{"formula": "CaMg2Ga6", "sg": "P6/mmm", "xc": "r²SCAN", "lightness (L*)": 90, "CIELAB a* (+ red, − green)": -2, "CIELAB yellow-blue coordinate b*": 0.00, "C* (CIELAB color)": 2}
{"formula": "Pu₂LaRb₃Te₆", "sg": "C2/m, monoclinic", "xc": "r2SCAN+rVV10", "electron effective mass [m0]": 28.00}
{"formula": "Ta₂Ca₂O₆F", "sg": "Fd3̄m, cubic", "xc": "r²SCAN", "unscreened plasma frequency [eV]": 0.50, "root-mean-square Fermi velocity [×10⁵ m/s]": 1.01, "figure of merit ρ_0λ [×10⁻¹⁶ Ω m²]": 219, "spin polarization P of the electric current [%]": 38}
{"formula": "Ga₂SrBa₂As₄", "sg": "C2/m, monoclinic", "xc": "r2SCAN+rVV10", "elastic tensor component C11 [GPa]": 79.4, "elastic tensor component C12 [GPa]": 23.2, "elastic tensor component C13 [GPa]": 20.9, "elastic tensor component C22 [GPa]": 85.4, "elastic tensor component C23 [GPa]": 29.7, "elastic tensor component C33 [GPa]": 80.2}
{"formula": "Ga₃Y₁₀Sb₃", "sg": "P6̄2m, hexagonal", "xc": "r²SCAN", "bulk modulus [GPa]": 66}
{"formula": "Al₃ZnCa₃Si₂", "sg": "P6̄2m, hexagonal", "xc": "r²SCAN", "electric field gradient V_zz at Ca [×10²¹ V/m²]": 1.26, "asymmetry parameter η of the Ca EFG tensor": 0.31, "Ca quadrupolar coupling constant C_Q (absolute value) [MHz]": 1.24, "frequency of the uppermost Ca NQR line [MHz]": 0.263, "electric field gradient V_zz at Zn [×10²¹ V/m²]": 0.11, "asymmetry parameter η of the Zn EFG tensor": 0.00}
{"formula": "RhMoTi₂", "sg": "P4/mmm, tetragonal", "xc": "r²SCAN", "unscreened plasma frequency [eV]": 4.62, "root-mean-square Fermi velocity [×10⁵ m/s]": 3.87, "figure of merit ρ_0λ [×10⁻¹⁶ Ω m²]": 10.1, "minimum plasma frequency [eV]": 4.08, "maximum Drude plasma frequency [eV]": 4.86, "ρ × λ (best axis) [×10⁻¹⁶ Ω m²]": 8.84}
{"formula": "Ni₃Ag₄Sb₂O₁₀", "sg": "C2/m, monoclinic", "xc": "r2SCAN+U shifted to the HSE06 gap", "refractive index along c* at a wavelength of 589 nm": 2.14, "n (E ∥ b, λ = 589 nm)": 2.22, "index of refraction for a-polarized light (589 nm)": 2.23}
{"formula": "SrZr2F10", "sg": "C2/c", "xc": "r²SCAN", "average QTAIM charge of Sr [e]": 1.78, "average QTAIM charge of Zr [e]": 2.89, "average QTAIM charge of F [e]": -0.76}
{"formula": "Ga₅Rb₈H₁₅", "sg": "Fd3̄, cubic", "xc": "r²SCAN", "n(H 1s) per atom summed over filled states": 1.3, "occupied H 1s band center relative to the valence band maximum [eV]": -2.55}
{"formula": "Ce₂NaRbS₄", "sg": "Imma, orthorhombic", "xc": "r2SCAN+rVV10", "theoretical lowest direct bandgap [eV]": 0.38}
{"formula": "CuI₃", "sg": "P1̄, triclinic", "xc": "r2SCAN+rVV10", "electronic density of states at the Fermi level N(E_F) [per eV per atom]": 0.12}
{"formula": "CuAg₈F₆", "sg": "P1̄, triclinic", "xc": "r²SCAN", "ρλ product along the least favorable axis [×10⁻¹⁶ Ω m²]": 77.2, "spin polarization P of the electric current [%]": 9}
{"formula": "Ag₂Mg₄Y", "sg": "P4₂/mnm, tetragonal", "xc": "r²SCAN", "V/N [Å^3/atom]": 22}
{"formula": "Al₅PtNiSr", "sg": "Imm2, orthorhombic", "xc": "r²SCAN", "bulk modulus [GPa]": 86}
{"formula": "SnCo₃La₂", "sg": "R3̄m, rhombohedral", "xc": "r²SCAN", "magnetic Curie temperature [K]": 460, "magnetic ordering temperature in the mean-field approximation [K]": 912, "paramagnetic Curie temperature θ_p [K]": 912, "energy width of the spin-wave spectrum [meV]": 591}
{"formula": "Sr6Au5P", "sg": "Immm", "xc": "r²SCAN", "electric field gradient V_zz at P [×10²¹ V/m²]": 0.17, "asymmetry parameter η of the P EFG tensor": 0.64}
{"formula": "RhLa₂Si", "sg": "P2₁/m, monoclinic", "xc": "r²SCAN", "reflection dip wavelength λ_dip [nm]": 510, "dip reflectance [%]": 45}
{"formula": "C₂₃H₂₉O₄P", "sg": "P1, triclinic", "xc": "r2SCAN+rVV10", "E above hull [meV atom⁻¹]": 155, "E_coh [eV/atom]": 4.78, "crystallographic density D_x [g/cc]": 1.26}
{"formula": "BeHgTe₂", "sg": "P4̄m2, tetragonal", "xc": "r2SCAN+rVV10 shifted to the HSE06 gap", "theoretical absorption onset energy minus bandgap [eV]": 0.37, "direct absorption onset at α = 10 μm⁻¹ [eV]": 2.41, "direct-transition absorption coefficient α(589 nm) [per μm]": 5.9, "theoretical maximum power conversion efficiency of a 0.5 μm thick solar cell from direct absorption [%]": 21.1}
{"formula": "Mg₂LaCaGe₂", "sg": "P3̄m1, trigonal", "xc": "r²SCAN", "elastic tensor component C11 [GPa]": 123, "elastic tensor component C12 [GPa]": 31.5, "elastic tensor component C13 [GPa]": 36.3, "elastic tensor component C33 [GPa]": 54.8, "elastic tensor component C44 [GPa]": 52.8, "elastic tensor component C14 [GPa]": -7.8}
{"formula": "La₁₀Si₈O₃", "sg": "P6/mmm, hexagonal", "xc": "r²SCAN", "Im ε_inter at ħω = 3 eV": 12, "Im ε_inter at ħω = 5 eV": 9.6}
{"formula": "Pt₄SrAs₆", "sg": "C2/c, monoclinic", "xc": "r²SCAN", "electric field gradient V_zz at Sr [×10²¹ V/m²]": -3.29, "asymmetry parameter η of the Sr EFG tensor": 0.42, "Sr quadrupolar coupling constant C_Q (absolute value) [MHz]": 24.2, "frequency of the uppermost Sr NQR line [MHz]": 3.98}
{"formula": "SnIn₄Se₄", "sg": "Pa3̄, cubic", "xc": "HSE", "theoretical band gap [eV]": 1.7, "measured": "band gap = 1.6 eV (powder, diffuse reflectance UV-visible spectroscopy)"}
{"formula": "Ba2Rh2Sn2N", "sg": "C2/m", "xc": "r²SCAN", "elastic tensor component C11 [GPa]": 56.0, "elastic tensor component C12 [GPa]": 35.3, "elastic tensor component C13 [GPa]": 38.0, "elastic tensor component C22 [GPa]": 97.7, "elastic tensor component C23 [GPa]": 52.4, "elastic tensor component C33 [GPa]": 89.0}
{"formula": "Y2Pt3Sn5", "sg": "Ibam", "xc": "r²SCAN", "closest Pt–Sn contact distance [Å]": 2.56, "closest Y–Sn contact distance [Å]": 3.16}
{"formula": "Cu2Mg11O13", "sg": "C2/m", "xc": "r²SCAN", "bulk modulus [GPa]": 161}
{"formula": "VRhCa₂O₆", "sg": "P2₁/c, monoclinic", "xc": "r²SCAN", "shear modulus of elasticity [GPa]": 89.1, "E [GPa]": 232, "Poisson ratio": 0.30, "crystallographic density D_x [g/cc]": 5.03, "bulk modulus [GPa]": 196, "universal anisotropy index A^U": 0.35}
{"formula": "InIr₂Sr₂", "sg": "C2/c, monoclinic", "xc": "r²SCAN", "smallest iridium–iridium separation d_min [Å]": 2.48, "closest Ir–In contact distance [Å]": 2.75, "closest Sr–Ir contact distance [Å]": 3.13}
{"formula": "TlAlPo2", "sg": "I4/mcm", "xc": "r2SCAN+rVV10 shifted to the HSE06 gap", "refractive index in the long-wavelength limit": 3.58, "optical permittivity ε_opt": 12.8, "RI at 589 nm": 4.31, "Δn (long-wavelength limit)": 0.007, "Δn(589 nm)": 0.454, "direct absorption onset at α = 1 μm⁻¹ [eV]": 1.02}
{"formula": "C₉H₂₁Bi", "sg": "Pc, monoclinic", "xc": "r2SCAN+rVV10", "V/N [Å^3/atom]": 9}
{"formula": "SnTlLiTe₂", "sg": "C2/m, monoclinic", "case": "Mössbauer signal from 119Sn nuclei", "xc": "r2SCAN+rVV10", "chemical isomer shift of tin relative to SnO₂ or CaSnO₃ [mm/s]": 3.10, "Mössbauer quadrupole splitting of tin [mm/s]": 0.69, "electric field gradient V_zz at Sn [×10²¹ V/m²]": -8.19, "asymmetry parameter η of the Sn EFG tensor": 0.24}